[EAM (force field)] gamma-TiCu [P4/nmm], +0.75% uniaxial strain along [110]: volume = 15 Å³/atom; vs experiment: unstrained TiCu (P4/nmm): volume = 14.22 Å³/atom (diffraction)
[LDA] GaSbTe3, sheet: work function = 5.1 eV
[mBJ] rhombohedral Mg₆TeSO₁₂ [R-3]: mean electron mass = 0.65 m_e
[PBEsol] rhombohedral ordered Mg₀.₅Zn₀.₅O [R-3m], +2.4% strain along [0001], no Poisson relaxation: hole mass (harmonic mean over directions) = 1.053 m_e
[PBEsol] Ca3GeS [Pnma]: mean electron mass = 1.04 m_e
[WC] CsCl-type ZrRh: bulk modulus = 182 GPa
[PBEsol] trigonal TiWCu₂S₄ [P3m1], at a pressure of 1 GPa: density of states within about 0.2 eV of the Fermi level = 0.526 states/eV per atom
[WC] vacancy-ordered double perovskite rubidium hexabromostannate, (110) biaxial strain, ε = +3%: calculated smallest direct gap = 1.128 eV
[PBEsol] Ce3SnO8 [C2/m] (remark: doubtful): mean electron mass = 5.42 m_e
[PBE] CaCu5-type LaCo₅ [P6/mmm], (0001) biaxial strain, ε = +1.5%: lattice constant a = 5.111 Å, lattice constant c = 3.896 Å, density = 8.168 g/cm³, mean distance to the nearest neighbour = 2.528 Å, shortest distance from Co to its first shell of neighbours = 2.444 Å, longest distance from Co to its first shell of neighbours = 2.556 Å; vs experiment: unstrained LaCo5 (P6/mmm): a = 5.109, c = 3.97 Å (diffraction), density = 8.03 g/cm³ (X-ray density)
[r2SCAN+D3(BJ)] orthorhombic silver nitrite [Imm2], ε_[100] = +2.4%, uniaxial: lowest optical phonon at the zone centre (negative if imaginary) = 41.62 cm⁻¹
[PBE] monoclinic ordered Ga₀.₅Al₀.₅As [Cm], P1 configuration: lattice constant a = 21.08 Å, lattice constant b = 4.062 Å, lattice constant c = 7.027 Å, density = 4.328 g/cm³, mean distance to the nearest neighbour = 2.483 Å, β of the conventional cell = 109.4 °
[PBE] tetragonal BaSrHf₂O₆ [P4/mmm], (001) biaxial strain, ε = -1%: lattice constant a = 4.143 Å, lattice constant c = 8.409 Å, density = 7.800 g/cm³, mean distance to the nearest neighbour = 2.248 Å, shortest distance from O to its first shell of neighbours = 2.072 Å, longest distance from O to its first shell of neighbours = 2.130 Å
[PET-OMAD-S (machine-learned potential)] aluminum nitride, ε_[1-100] = -0.5%, uniaxial: volume = 10 Å³/atom; vs experiment: unstrained AlN (P63mc): volume = 10.43 Å³/atom (diffraction)
[PBEsol] Sc2PbSnO6 [R3], +2.25% shear strain between [1-100] and [11-20]: energy relative to the unstrained cell = 1.281 meV/atom, shear stress = 1.421 GPa
[PBE+U] trigonal BaAgCrF₆ [P-31c]: largest spin moment on one atom = 2.920 μB